{"formula": "molybdenum(IV) telluride (MoTe2)", "sg": "P21/m, no. 11", "case": "+1.5% biaxial strain in the (001) plane", "xc": "PBE+D3(BJ)", "mean atomic volume [Å³/atom]": 24.6, "measured": "unstrained MoTe2 (P63/mmc): volume = 24.96 Å³/atom (diffraction)"}
{"formula": "ThCr2Si2-type BaPd2As2", "xc": "SevenNet-0 (machine-learned potential)", "mean atomic volume [Å³/atom]": 21.8}
{"formula": "tin difluoride (SnF2)", "sg": "P42/mnm, no. 136", "xc": "SevenNet-l3i5 (machine-learned potential)", "mean atomic volume [Å³/atom]": 19.5, "measured": "SnF2 (P212121): volume = 18.11 Å³/atom (diffraction)"}
{"formula": "ScGaAlN3", "sg": "P3m1, no. 156", "xc": "GGA-PBEsol", "mean atomic volume [Å³/atom]": 12.0}
{"formula": "RuNiSi2", "sg": "P21, no. 4", "case": "-1% biaxial strain in the (001) plane", "xc": "MACE-MPA-0 (machine-learned potential)", "mean atomic volume [Å³/atom]": 12.1}
{"formula": "In2Ga3AlP6", "sg": "P3m1, no. 156", "xc": "GFN1-xTB (tight binding)", "mean atomic volume [Å³/atom]": 23.4}
{"formula": "HgCdSTe", "sg": "P3m1, no. 156", "xc": "MACE-MPA-0 (machine-learned potential)", "mean atomic volume [Å³/atom]": 31.9}
{"formula": "AuCu3Sn4", "sg": "C2/m, no. 12", "case": "-2.25% biaxial strain in the (001) plane", "xc": "GGA-PBE", "mean atomic volume [Å³/atom]": 20.4}
{"formula": "Ag3CuNi2Sn2", "sg": "Pm, no. 6", "case": "+1% uniaxial strain along [001]", "xc": "r²SCAN", "mean atomic volume [Å³/atom]": 16.0}
{"formula": "ZnGeN2", "sg": "Ima2", "xc": "r²SCAN", "mean atomic volume [Å³/atom]": 13.5, "measured": "ZnGeN2 (Pna21): volume = 11.40 Å³/atom (diffraction)"}
{"formula": "ZrAl3-type Pd3In", "sg": "I4/mmm, no. 139", "case": "started as I4/mmm (form 1)", "xc": "revPBE", "mean atomic volume [Å³/atom]": 16.9}
{"formula": "TaWSe4", "sg": "P-3m1, no. 164", "case": "-0.5% biaxial strain in the (0001) plane", "xc": "r2SCAN+D3(BJ)", "mean atomic volume [Å³/atom]": 21.2}
{"formula": "Cs2SnCl6", "sg": "I4/mmm", "xc": "GGA-PBE", "mean atomic volume [Å³/atom]": 34.4, "measured": "Cs2SnCl6 (Fm-3m): volume = 30.97 Å³/atom (diffraction)"}
{"formula": "Be2SnSiN4", "sg": "I-4, no. 82", "xc": "SevenNet-0+D3(BJ) (machine-learned potential)", "mean atomic volume [Å³/atom]": 9.6}
{"formula": "Ba2LaAu3O7", "sg": "Pmmm", "xc": "GGA-PBEsol", "mean atomic volume [Å³/atom]": 16.0}
{"formula": "In6WO12", "sg": "R-3, no. 148", "case": "+1.5% biaxial strain in the (0001) plane", "xc": "GGA-PBEsol", "mean atomic volume [Å³/atom]": 12.5, "measured": "unstrained In6WO12 (R-3): volume = 12.19 Å³/atom (diffraction)"}